Calculated properties

Pt7Cu2 (P-31m) / r2SCAN meta-GGA / shear modulus G 80 GPa / elastic modulus 217 GPa
InIrTh (P-62m, #189) / r2SCAN meta-GGA / mean atomic volume 22.7 Å^3/atom
Al2GaGeIr4Rb (I4mm, #107) / r2SCAN+rVV10 / mean atomic volume 17.4 Å^3/atom
CaIrO3 (P21/c, #14) / r2SCAN meta-GGA / net magnetization 0.00 Bohr magnetons per atom [experimental value: CaIrO3 (Cmcm): saturation moment per atom 0.008 μB (polycrystal, 5 K, SQUID magnetometry)]
ScNbSi2 (P21/m) / r2SCAN meta-GGA / volumetric mass density 4.93 g cm⁻³ / formation energy with respect to competing phases 58 meV/atom / E_coh 5.70 eV per atom / electronic DOS g(EF) 0.30 per eV per atom
HfP2 (Pnma) / r2SCAN meta-GGA / shear modulus G 94 GPa / elastic modulus 229 GPa
Hf3N8Nb4(10-12) slab (P63/mmc, #194) / r2SCAN meta-GGA / surface energy per unit area 2.46 J/m2
BiCu (Pmma, #51) / r2SCAN+rVV10 / bulk modulus B0 48 GPa
In4Si3P3N13 (P-43n) / r2SCAN meta-GGA / volumetric mass density 4.65 g cm⁻³ / formation energy with respect to competing phases -59 meV/atom / E_coh 4.86 eV per atom
F2In2Mg6O18Sb2Zn5 (I-4, #82) / r2SCAN meta-GGA / bulk modulus B0 143 GPa
Mg2ZnN2 (P63/mmc) / r2SCAN meta-GGA / bulk modulus B0 104 GPa
La6Ce3N10 (Cm) / r2SCAN meta-GGA / volumetric mass density 6.95 g cm⁻³ / formation energy with respect to competing phases -6 meV/atom / E_coh 5.94 eV per atom